SCAN+rVV10 predicts that Cs2SiS3 (C2/m, No. 12) (-1.5% uniaxial strain along [010]) has a volume of 32.2 Å³/atom.
GGA-PBEsol predicts that NaAlSnSe4 (I-4, No. 82) has a volume of 28.7 Å³/atom.
PET-OMat-S (machine-learned potential) gives Hf3ZrC2N2 (P4/mmm, No. 123) a volume of 12.2 Å³/atom.
r²SCAN gives Ba2SrF6 (Immm) a formation energy from the elements of -4.19 eV/atom.
r²SCAN predicts that MnHfBr6 (R-3, No. 148) has a formation energy from the elements of -1.55 eV/atom.
HSE12s+SOC predicts that W3NbC4 (Amm2) has a calculated band gap of 0.00 eV.
r²SCAN predicts that SrCaNI (P63mc) has a calculated band gap of 2.53 eV.
HSE gives Ir2CdAl (P4/mmm, No. 123) a B_0 of 206 GPa.
PET-OMat-S (machine-learned potential) predicts that FeTaO4 (iron(III) tantalate) (I-4m2, No. 119) has a volume of 12.8 Å³/atom.
PET-MAD-S 1.6 (machine-learned potential) gives InGa2AlSb4 (P-42m, No. 111) a min. optical phonon freq. at Γ (imag. as negative) of 45.91 cm-1, an average κ_L at 300 K of 17.51 W/m-K, a phonon thermal conductivity κ_ph in the plane normal to c at 300 K of 17.57 W/m-K, a c-axis κ_lat at 300 K of 17.38 W/m-K and an average κ_L at 300 K (isotopically pure) of 17.68 W/m-K.
r²SCAN predicts that La3RhAl3Sn2 (P-62m) has a density of states N(E) averaged over approximately E_F ± 0.2 eV of 0.370 states/eV per atom.
MACE-MPA-0 (machine-learned potential) gives SrScPd2Al (I-4m2, No. 119) a min. optical phonon freq. at Γ (imag. as negative) of 85.68 cm-1.
Experimentally, SbSBr (Pnma) has a band gap of 2.2 eV. DD-r²SCANH gives SbSBr (antimony sulfobromide) (C2/m, No. 12) a calculated smallest valence-to-conduction band gap at the same k-point of 2.657 eV.
BEEF-vdW gives Y4NbV3Si4 (I-42m) (on the lattice of Sc4NbV3Si4) a density of states N(E) averaged over approximately E_F ± 0.4 eV of 0.841 states/eV per atom, an electron spin polarization in an energy window around E_F of 0.83 % and a largest single-site spin moment (m_max) of 0.073 Bohr magnetons.
GW (G0W0@PBEsol) predicts that ZnSc2HfO6 (R-3) has a calculated smallest valence-to-conduction band gap at the same k-point of 6.671 eV.
SCAN gives FeMn3Al4 (P4/mmm, No. 123) a density of states N(E) averaged over approximately E_F ± 0.2 eV of 0.600 states/eV per atom, an electron spin polarization in an energy window around E_F of -24.58 % and a largest single-site spin moment (m_max) of 2.893 Bohr magnetons.
When HfIr (phase not stated) is measured, the formation enthalpy is -1.016 eV/atom (crystal structure not reported). vdW-DF3-opt1 predicts that HfIr (P4/mmm, No. 123) has a formation energy from the elements of -0.92 eV/atom.
GGA-PBEsol gives ZnTiN2 (zinc titanium nitride) (I-42d, No. 122) (+3% biaxial strain in the (001) plane) an E_strained − E_unstrained of 9.640 meV/atom and an average in-plane stress (tensile positive) of 4.460 GPa.
PET-OMAD-S (machine-learned potential) gives GeHfO3 (R3m) (remark: without LO-TO splitting) a highest-frequency Γ mode without LO–TO splitting of 641 cm-1.
GGA-PBEsol gives BiGaS3 (P21/m) a transverse sound velocity v_t of the polycrystalline aggregate of 1.322 km s⁻¹ and a Debye temperature from elastic constants of 150.0 K.
DFT-LDA gives Pb3Mg2S3Se2 (R3m) a formation energy from the elements of -0.89 eV/atom.
GGA-PBEsol gives Ba2SrSc4O9 (R-3m) a volume of 13.9 Å³/atom.
GGA-PBEsol predicts that Ca6Mg3CdAl2 (I4mm, No. 107) has a calculated band gap of 0.00 eV.
GGA-PBEsol gives Cs2PbBrCl2I (Imm2, No. 44) a hole effective mass (harmonic mean over directions) of 0.330 mₑ and a largest normal-mode wavenumber at the simulation cell's Brillouin-zone center of 175.4 cm-1.